{"compound": "ordered Cd0.5Zn0.5Se", "space_group": "P3m1, #156", "system": "-3.6% biaxial strain in the (0001) plane", "experiment": "unstrained Cd0.5Zn0.5Se (alloy, F-43m): band gap 2.1 eV (experimental value quoted from Adachi's 2009 compilation)", "method": "PBEsol+D3", "calculated minimum direct band gap [eV]": 0.724}
{"compound": "ordered Sn0.5Ge0.5O2", "space_group": "Cmmm, #65", "method": "evGW0@PBEsol", "calculated minimum direct band gap [eV]": 3.128}
{"compound": "Ba5Bi2OSe", "space_group": "P4/mmm, #123", "method": "DFT-HSE06", "calculated minimum direct band gap [eV]": 1.052, "median photon energy of the optical transitions [eV]": 4.080}
{"compound": "CaS3Sb", "space_group": "R-3, #148", "method": "PBE0-1/3", "calculated minimum direct band gap [eV]": 3.882}
{"compound": "K4N8Nb3Ta", "space_group": "P-4, #81", "method": "DFT (LDA)", "calculated minimum direct band gap [eV]": 2.270}
{"compound": "Cs2HfNa2Se4", "space_group": "C222, #21", "method": "DFT-HSE06", "calculated minimum direct band gap [eV]": 3.614}
{"compound": "BaCd2Rb2S4", "space_group": "C2/m, #12", "system": "on the lattice of Cs2BaCd2S4", "method": "DFT-r2SCAN", "calculated minimum direct band gap [eV]": 2.142}
{"compound": "AlC4Cs2InO12", "space_group": "P-1, #2", "system": "on the lattice of Cs2AlGaC4O12", "method": "SCAN", "calculated minimum direct band gap [eV]": 4.651}
{"compound": "B2InO6Tl", "space_group": "R-3, #148", "method": "DFT-r2SCAN", "calculated minimum direct band gap [eV]": 2.762}
{"compound": "monoclinic Y2O3", "space_group": "C2/m", "system": "+3% biaxial strain in the (010) plane", "experiment": "unstrained Y2O3 (cubic, Ia-3): band gap 5.6 eV", "method": "evGW0@PBEsol", "calculated minimum direct band gap [eV]": 5.831}
{"compound": "C3H6N8", "space_group": "P-1, #2", "system": "-1% biaxial strain in the (001) plane", "method": "HISS", "calculated minimum direct band gap [eV]": 5.826}
{"compound": "Cl6InPbSc", "space_group": "P312, #149", "system": "+1.5% uniaxial strain along [0001]", "method": "DFT-HSE06", "calculated minimum direct band gap [eV]": 4.475}
{"compound": "PbSnO3", "space_group": "C2/m", "system": "+1.5% biaxial strain in the (001) plane, other dimensions held", "experiment": "unstrained PbSnO3 (Fd-3m): band gap 2.8 eV (powder, UV-vis diffuse reflectance)", "method": "r2SCAN+rVV10", "calculated minimum direct band gap [eV]": 2.611}
{"compound": "Ag2Au2BaSe8Sn2Sr", "space_group": "P2, #3", "system": "-2% biaxial strain in the (001) plane", "method": "DFT-HSE06", "calculated minimum direct band gap [eV]": 1.393, "strain energy [meV per atom]": 3.016, "average in-plane stress (tensile positive) [GPa]": -0.765}
{"compound": "MgZn3Se2Te2", "space_group": "Cmm2", "method": "DFT-PBEsol", "calculated minimum direct band gap [eV]": 1.048}
{"compound": "Cd5HgS4Te2", "space_group": "P3m1, #156", "method": "PBEsol0", "calculated minimum direct band gap [eV]": 1.051}